We ran HSE06 on AuInO2 (space group P63/mmc, hexagonal) and found that its volume per atom is 15 A^3/atom. We ran MACE-MPA-0 (machine-learned potential) on Al3Ag2La (space group P6/mmm, hexagonal) and found that its volume per atom is 20 A^3/atom. We ran AM05+U on Zn5MgO6 (space group P-3m1, trigonal) (at p = 12 GPa) and found that its volume per atom is 9 A^3/atom. We ran r²SCAN on Cr2AgScO8 (space group I-4m2, tetragonal) (at p = 7.5 GPa) and found that its volume per atom is 12 A^3/atom. As measured, TiNi (P21/m) has a volume of 13.69 Å³/atom (diffraction). When orthorhombic B19 nickel titanium is calculated with SevenNet-l3i5 (machine-learned potential) (remark: doubtful: it relaxed to a cell whose proportions differ from the given one's by over 8%), the volume per atom is 13 A^3/atom. When GeSi5 (space group Imm2, orthorhombic) (uniaxial strain ∥ [001]: +1%) is calculated with MACE-MPA-0 (machine-learned potential), the volume per atom is 21 A^3/atom. Measurements on unstrained Sb2Te3 (R-3m) find a volume of 31.24 Å³/atom (diffraction). When rhombohedral antimony(III) telluride (uniaxial strain ∥ [1-100]: +0.8%) is calculated with LDA, the volume per atom is 31 A^3/atom. We ran PBEsol on Sr2OTe (space group P4/nmm, tetragonal) and found that its volume per atom is 26 A^3/atom.